First-principles data

According to DFT-PBEsol, chlorine on the oxygen site (Cl(O)) (site 12 of 12) in Sb2WO6 [P-1] (1 in 24) has a computed widest band gap in the vicinity of the Fermi level of 0.777 eV and a computed energy of the lowest unoccupied state relative to the highest occupied state of 0.000 eV. Measurements on Sb2WO6 (P-1) find a band gap of 2.42 eV (nanostructure, UV-vis absorption edge of a suspension).
At the HSE06@PBE level, a neutral S vacancy (site 2 of 4) in KInP2S7 [C2] (33-atom cell) shows a computed widest band gap in the vicinity of the Fermi level of 2.785 eV and a computed energy of the lowest unoccupied state relative to the highest occupied state of 2.785 eV.
At the DFT-PBEsol level, sulfur on the chlorine site (S(Cl)) in NaCl (1 in 27) shows a computed widest band gap in the vicinity of the Fermi level of 3.868 eV and a computed energy of the lowest unoccupied state relative to the highest occupied state of 0.000 eV. Experimentally, undoped NaCl (Fm-3m) has a band gap of 8.81 eV.
According to HSE03, YTaO4 [P21] has a computed widest band gap in the vicinity of the Fermi level of 4.364 eV and a computed energy of the lowest unoccupied state relative to the highest occupied state of 4.364 eV. When YTaO4 (phase not stated) is measured, the optical gap is 5.0 eV (luminescence excitation spectrum).
At the DFT (LDA) level, a neutral vacancy on the oxygen sublattice (V(O)) (4-fold site) in InAlO3 [P63/mmc] (30-atom cell) (remark: doubtful) shows a computed widest band gap in the vicinity of the Fermi level of 0.807 eV.
At the DFT (LDA) level, ordered K0.5Rb0.5H [P4/mmm] shows a computed widest band gap in the vicinity of the Fermi level of 2.027 eV and a computed energy of the lowest unoccupied state relative to the highest occupied state of 2.027 eV.
At the DFT-PBEsol level, a neutral vacancy on the gallium sublattice (V(Ga)) (site 1 of 2) in ordered In0.5Ga0.5N [P3m1] (32-atom cell) (remark: doubtful: the moment doesn't fit the electron count, so bands are partly filled on this k-mesh) shows a computed widest band gap in the vicinity of the Fermi level of 0.269 eV and a computed energy of the lowest unoccupied state relative to the highest occupied state of 0.000 eV. Experimentally, In0.5Ga0.5N (alloy, wurtzite, P63mc) has a band gap of 1.75 eV (film, 295 K, optical absorption).
According to PBE+D3(BJ), ordered SnS0.2Se1.8 [P3m1] has a computed widest band gap in the vicinity of the Fermi level of 0.398 eV and a computed energy of the lowest unoccupied state relative to the highest occupied state of 0.398 eV.
At the DFT (LDA) level, a neutral vacancy on the nitrogen sublattice (V(N)) (site 1 of 2) in BN [P-6m2] (48-atom cell) (remark: doubtful: the moment doesn't fit the electron count, so bands are partly filled on this k-mesh) shows a computed widest band gap in the vicinity of the Fermi level of 2.356 eV and a computed energy of the lowest unoccupied state relative to the highest occupied state of 0.000 eV. When undoped BN (P-6m2) is measured, the optical gap is 6.04 eV (deep-UV cryogenic micro-photoluminescence of the exciton).
According to DFT-r2SCAN, a neutral selenium self-interstitial (Se(i)) in Zr2Sn2S7Se [Cm] (24-atom cell) has a computed widest band gap in the vicinity of the Fermi level of 0.403 eV and a computed energy of the lowest unoccupied state relative to the highest occupied state of 0.403 eV.
At the revPBE level, tin on the gallium site (Sn(Ga)) in InGaPAs [C222] (under -2.4% of biaxial strain in the (110) plane (on the ordered crystal's own axes), 1 in 8) shows a computed widest band gap in the vicinity of the Fermi level of 0.304 eV and a computed energy of the lowest unoccupied state relative to the highest occupied state of 0.000 eV.
According to DFT-HSE06, Ba2PbTiO6 [Fm-3m] has a computed widest band gap in the vicinity of the Fermi level of 2.541 eV and a computed energy of the lowest unoccupied state relative to the highest occupied state of 2.541 eV.
At the DFT (LDA) level, fluorine on the oxygen site (F(O)) (4-fold site) in H2FeSO5 [C2/c] (1 in 20) shows a computed widest band gap in the vicinity of the Fermi level of 0.419 eV and a computed energy of the lowest unoccupied state relative to the highest occupied state of 0.000 eV.
According to r2SCANh, copper on the zinc site (Cu(Zn)) in Mg2CdZnO4 [P4mm] (1 in 4) (remark: doubtful) has a computed widest band gap in the vicinity of the Fermi level of 1.536 eV.
At the DFT-PBEsol level, a neutral H interstitial in Ga2PAs [Cm] (under -0.75% of biaxial strain in the (11-20) plane ({110} on the underlying cubic axes), 36-atom cell) shows a computed widest band gap in the vicinity of the Fermi level of 0.790 eV and a computed energy of the lowest unoccupied state relative to the highest occupied state of 0.000 eV. As measured, undoped Ga2PAs (alloy, F-43m) has a band gap of 2.0 eV (300 K).
At the DFT-PBE level, bismuth on the germanium site (Bi(Ge)) (site 2 of 6) in ordered Si0.5Ge0.5 [Cm] (5.56% Bi) shows a computed widest band gap in the vicinity of the Fermi level of 0.259 eV and a computed energy of the lowest unoccupied state relative to the highest occupied state of 0.000 eV. As measured, Si0.5Ge0.5 (alloy, amorphous) has an optical gap of 1.43 eV (film, hydrogenated a-Si,Ge:H, about 50 at.% Ge, magnetron sputtered, Tauc plot).